formula; space group; system; method; remark; result; expt.
spinel MgCr2O4; -; uniaxial [111] strain of -2.4%, laterally clamped; PET-OMat-S (machine-learned potential); not the ground state; "ΔE vs. the undeformed cell 5.874 meV atom⁻¹; uniaxial normal stress (compression negative) -7.202 GPa"; -
ZrCoAs; F-43m; -; DFT-PBE; -; "elastic stiffness c44 77.92 GPa; Poisson's ratio from the Hill-averaged bulk and shear moduli 0.271; aggregate compressional wave velocity VP 5.905 km s⁻¹; transverse acoustic velocity vT in polycrystalline form 3.309 km s⁻¹; elastic Debye temperature θD 430.1 K"; -
Sn2Zn3O5; R3m; -; SevenNet-0 (machine-learned potential); -; atomic volume 15.0 Å^3/atom; -
Nb1 O4 Y1; Cmmm, orthorhombic; -; DFT-PBE; -; CBM effective mass 0.89 m_0; -
Re1 Se8 W3; P-6m2, hexagonal; -; DFT (LDA); -; "density of states within about 0.4 eV of the Fermi energy 0.252 states/eV per atom; maximum site-projected spin moment 0.000 μB"; -
LaCo2GeSi; I4mm; -0.75% biaxial strain in the (110) plane; DFT-PBEsol; -; "density of states within about 0.2 eV of the Fermi energy 0.774 states/eV per atom; ΔE vs. the undeformed cell 1.424 meV atom⁻¹; ⟨σ∥⟩ (tension positive) -1.715 GPa"; -
AgCu; P4/mmm; +1.5% uniaxial strain along [001]; DFT-r2SCAN; -; atomic volume 14.5 Å^3/atom; -
Ca1 O4 Sr1 Ti1; I4mm, tetragonal; -3% equibiaxial strain in (001); RPBE; doubtful; CBM effective mass 0.57 m_0; -
Mo4 S4 Se1 Te3; Cm, monoclinic; -; SevenNet-l3i5+D3(BJ) (machine-learned potential); -; atomic volume 20.0 Å^3/atom; -
L12 MnPt3; Pm-3m, cubic; magnetic ordering: ferromagnetic; DFT-PBEsol; -; E_form -0.29 eV per atom; -
beta-SiC; -; -; HSE06@PBE; -; calculated minimum direct band gap 5.791 eV; smallest direct gap 6.0 eV (cubic, 300 K)
α-Bi2O3; P21/c; -1.5% biaxial strain in the (010) plane; CHGNet 0.3.0+D3(BJ) (machine-learned potential); doubtful: it relaxed to a cell whose proportions differ from the given one's by over 8%; atomic volume 15.9 Å^3/atom; unstrained Bi2O3 (P21/c): volume 16.51 Å³/atom (diffraction)
In1 La4 Si4 Sn1; P4/m, tetragonal; at 6 gigapascals; PET-OMAD-S (machine-learned potential); -; atomic volume 22.3 Å^3/atom; -
Bi1 Cr1 O5 Ti1; C2/m, monoclinic; -; DFT-r2SCAN; -; magnetization M 0.00 Bohr magnetons per atom; -
Rh1 Ru3; Pm-3m, cubic; -; DFT-PBEsol; -; atomic volume 13.4 Å^3/atom; -
O8 Si3 Sn1; C2, monoclinic; keeping the GeSi3O8 lattice; DFT-PBEsol; -; CBM effective mass 0.70 m_0; -
Al1 O6 Ru1 Sb2; C2/m, monoclinic; -; DFT-r2SCAN; -; "density of states within about 0.2 eV of the Fermi energy 0.192 states/eV per atom; spin polarization near EF -87.18 %; maximum site-projected spin moment 0.762 μB"; -
B2 N1 P1; Pmm2, orthorhombic; -; PBE+D3(BJ); -; CBM effective mass 0.58 m_0; -
Ga1 In3 O6; R3, rhombohedral; -; DFT-PBE; -; "cell length a 5.455 Å; unit cell dimension c 14.45 Å; density 6.826 g/cm^3; mean NN distance 2.077 Å"; -
Pd1 Pt1 Se4; P2_1/c, monoclinic; +3% strain applied along the [010] axis; DFT-HSE06; -; calculated minimum direct band gap 1.453 eV; -
C1 W1; P6_3mc, hexagonal; keeping the WN lattice; RPBE; doubtful; "density of states within about 0.2 eV of the Fermi energy 0.220 states/eV per atom; avg. Fermi velocity vF 3.881 10⁵ m/s"; -
Cu3 Rh1; Cmmm, orthorhombic; +0.75% equibiaxial strain in (001); DFT-PBEsol; -; "density of states within about 0.2 eV of the Fermi energy 0.726 states/eV per atom; avg. Fermi velocity vF 3.868 10⁵ m/s; ΔE vs. the undeformed cell 0.980 meV atom⁻¹; ⟨σ∥⟩ (tension positive) 2.077 GPa"; -
Ba1 O6 Sr1 Zr2; Amm2, orthorhombic; +1.2% strain applied along the [001] axis; DFT-PBEsol; -; "cell length a 8.285 Å; cell length b 5.848 Å; unit cell dimension c 5.965 Å; density 5.784 g/cm^3; mean NN distance 2.197 Å; min. Zr–1NN distance 2.052 Å"; -
GeSb2S2Te2; R3m; +3% biaxial strain in the (0001) plane; r2SCAN+rVV10; -; atomic volume 27.7 Å^3/atom; -